Simulation summary

As measured, Ag2O (Pn-3m) at ambient pressure has a volume of 17.50 Å³/atom (diffraction). Calculations on cuprite-type Ag2O (Pn-3m) (at 2 GPa) with r2SCAN yield a volume of 18 Å³ per atom.
Calculations on ordered Hf0.5Zr0.5GeO4 (No. 82) ((001) in-plane biaxial strain of +1.6%) with MACE-MPA-0+D3(BJ) (machine-learned potential) yield a volume of 11 Å³ per atom.
With Stillinger-Weber (force field), we obtain for CdHg3SeTe3 (Pmm2) a volume of 32 Å³ per atom.
In experiments on BaSe (Fm-3m) at ambient pressure, the volume is 35.94 Å³/atom (diffraction). Calculations on rock-salt BaSe (Fm-3m) (at 0.5 GPa) with r2SCAN yield a volume of 37 Å³ per atom.
In the lab, GeO2 (P42/mnm) shows a volume of 9.26 Å³/atom (diffraction). With PBEsol, we obtain for fluorite-type GeO2 a volume of 9 Å³ per atom.
When Nb (Im-3m) is measured, the volume is 18.07 Å³/atom (diffraction). Calculations on fcc Nb with GFN1-xTB (tight binding) yield a volume of 19 Å³ per atom.
With MACE-MPA-0 (machine-learned potential), we obtain for Sn2LaNaO6 (No. 121) ((110) in-plane biaxial strain of +1%) a volume of 13 Å³ per atom.
With PBEsol, we obtain for InWO3 (Pm-3m) (+1.5% uniaxial strain along [001]) a volume of 13 Å³ per atom.
With PBE, we obtain for ordered AlAs0.5Sb0.5 (No. 8) (Cm ordered phase, 61% dissimilar pairs) a volume of 27 Å³ per atom.
With LAK, we obtain for ordered Mg0.5Cd0.5Te (No. 115) a volume of 36 Å³ per atom.
Calculations on ordered In0.75Al0.25Sb0.5As0.5 (No. 5) ((100) in-plane biaxial strain of +0.8%) with r2SCAN yield a volume of 30 Å³ per atom.
With PBEsol, we obtain for ScTiO3 (No. 161) a volume of 11 Å³ per atom.
Calculations on BiLiSe2 (No. 99) with PET-MAD-S 1.6 (machine-learned potential) yield a volume of 25 Å³ per atom.
With LDA, we obtain for ordered K0.5Li0.5BiO3 (No. 155) ([1-100] axis strained uniaxially by -3%) a volume of 13 Å³ per atom.
Calculations on ZnSn5O6 (No. 25) with PET-OMat-S+D3(BJ) (machine-learned potential) yield a volume of 17 Å³ per atom.
Calculations on SnCdSi2O6 (No. 15) ((001) in-plane biaxial strain of -1.2%) with r2SCAN yield a volume of 13 Å³ per atom.